Simulation summary

HSE06@PBE run on GaAlSb2 (P3m1), +1.5% uniaxial strain along [1-100] finished: calculated E_gap = 0.68 eV
GW (G₀W₀@PBE) run on cubic BaSnO3 (Pm-3m, #221) finished: calculated E_gap = 2.18 eV [measured: band gap 2.99 eV (cubic perovskite, single crystal, 300 K, optical absorption)]